Calculated properties

Task: estimate the r2SCAN meta-GGA result for Fe2Co2B (Pmmn) (remark: the magnetic order is undecided).
Answer: net spin moment 1.48 μ_B/atom

Q: What does r2SCAN+rVV10 give for IrSF (C2/m)?
A: The volume per atom is 13.8 Å3/atom.

Q: What does r2SCAN+U+rVV10 give for monoclinic Mo₂O₂BrCl₅ (P2₁)?
A: The formation energy is -1.22 eV/atom.

Task: estimate the r2SCAN+rVV10 result for V2O5 (C2/m).
Answer: computed minimum vertical gap between the valence and conduction bands 1.39 eV
In the lab, V2O5 (Pmmn) shows a smallest direct gap of 2.3 eV (powder, diffuse reflectance).

Q: What does r2SCAN meta-GGA give for tetragonal Ir₂MnSn (I4/mmm)?
A: The volume per atom is 15.4 Å3/atom.

Q: What does r2SCAN meta-GGA give for BaSrYTaO6 (Pc)?
A: The G-modulus is 74 GPa and the elastic modulus is 191 GPa.

Q: What does DFT-LDA give for FeRu4Si (P-6m2)?
A: The energy lowering from the most stable collinear to a non-collinear spin structure is 11.2 meV per magnetic atom, the energy gain of noncollinear order at fixed geometry is 10.3 meV per magnetic atom, the stabilisation energy of non-coplanar magnetic order with respect to the lowest-energy planar or collinear order is 0.0 meV per magnetic atom, the stabilization energy of the most stable spin configuration found, collinear or not, relative to the trial's own configuration is 11.2 meV per magnetic atom, the angle between the closest noncollinear magnetic moments is 120 ° and the resultant moment per magnetic site with spin orientations relaxed is 0.00 μ_B.

Task: estimate the r2SCAN meta-GGA result for tetragonal BaHgGe₂O₆ (P4₂/n).
Answer: computed minimum vertical gap between the valence and conduction bands 1.90 eV

Task: estimate the r2SCAN meta-GGA result for tetragonal Ba₃Nb₂Mo₂O₁₂ (I4₁/amd).
Answer: net spin moment 0.00 μ_B/atom

Task: estimate the r2SCAN meta-GGA result for tetragonal MnAl₂ (I4/mmm).
Answer: saturation magnetisation μ_0M_s 0.00 T, absolute value of the spin polarization at EF 0.00 % and ferromagnetic stabilization energy relative to the lowest competing magnetic order -43.2 meV per magnetic atom

Task: estimate the a test of r2SCAN+U's magnetic order (no splitting calculated) result for rhombohedral molybdenum(III) oxide (R3̄c) (remark: not an altermagnet).
Answer: HSE06 mean altermagnetic band splitting 0.000 eV

Task: estimate the HSE06 hybrid DFT result for Se2Br2 (Aea2).
Answer: computed bandgap 2.52 eV

Task: estimate the DD-r2SCANH with spin-orbit coupling result for trigonal AlGeSiTe (P3̄m1).
Answer: energy by which the lowest direct gap exceeds the band gap with the DD-r2SCANH functional 0.24 eV

Task: estimate the r2SCAN meta-GGA result for hexagonal Cu₂Ga (P6₃/mmc) (no spin).
Answer: formation energy -0.07 eV/atom

Q: What does r2SCAN+rVV10 give for monoclinic Sc₂SnTe₅ (Cm)?
A: The volume per atom is 30.8 Å3/atom.

Task: estimate the r2SCAN meta-GGA result for the (212) surface of Y2NF3 (P42/mcm).
Answer: γ_surf 0.87 J/m²